Simulation summary

* tetragonal lead tellurite (PbTeO3) (space group P41, No. 76): DD-RSH-CAM with spin-orbit coupling theoretical VBM–CBM gap 4.39 eV
* K3Li2Cu3Ti4O12 (space group C2/m): r2SCAN+U ΔEf -2.39 eV per atom
* triclinic Ca2CuO6W (space group P-1, No. 2): r2SCAN+U atomic volume 11.7 A^3/atom
* DyZrB4 (space group P6/mmm): r²SCAN density 7.40 g/cm^3, signed distance to the hull of all other phases (positive above) -12 meV atom⁻¹, density of states at the Fermi energy 0.22 per eV per atom
* Pb2CdS3 (space group P-3m1): HSE theoretical VBM–CBM gap 1.32 eV
* tetragonal Ag2Ba6CdSi4Te16 (space group I-42d, No. 122), temperature: 300: Boltzmann equation in PET-MAD, on a structure that the potential relaxed and DFT didn't wave-like tunneling fraction of κL at room temperature from the Boltzmann transport equation with a machine learning potential 40.05 %, four-phonon scattering fraction for heat-carrying phonons at room temperature (BTE, MLIP) 7.9 %, Λ at κ_cum/κL = 0.5 (MLP-based phonon BTE, 300 K) 43.3 nm, lattice thermal conductivity κa at room temperature (Boltzmann transport, ML potential) 0.45 W/m-K, lattice thermal conductivity along the b axis at room temperature from the Boltzmann transport equation with a machine-learning potential 0.45 W/m-K, κL along c at room temperature (MLIP-BTE) 0.49 W/m-K
* orthorhombic LaMg2N4Nb (space group Pmn21, No. 31): DD-RSH-CAM with spin-orbit coupling theoretical difference between the lowest direct and fundamental band gaps (E_dir − Eg) in DD-RSH-CAM 0.21 eV
* trigonal BiO6SbTi (space group P312, No. 149): Meep, on r2SCAN+rVV10 with the gap of HSE06 extinction ratio of the wire-grid polariser at a wavelength of 193 nm 38.3 dB, wire-grid polarizer transmittance at 193 nm 25 %
* Li4WO5 (space group I4): r2SCAN+U theoretical direct band gap 3.85 eV, theoretical band gap with SOC 3.66 eV [expt.: Li4WO5 (P-1): band gap = 4.12 eV (powder, UV-Vis diffuse reflectance)]
* orthorhombic AlGe8Sb (space group Pmn21, No. 31): HSE theoretical direct band gap 0.73 eV
* monoclinic disodium cyanamide (Na2CN2) (space group C2/m, No. 12), (001) face: r²SCAN surface energy 0.41 J m⁻²
* GaAs3 (space group R3m): r2SCAN+rVV10 ΔEf -0.03 eV per atom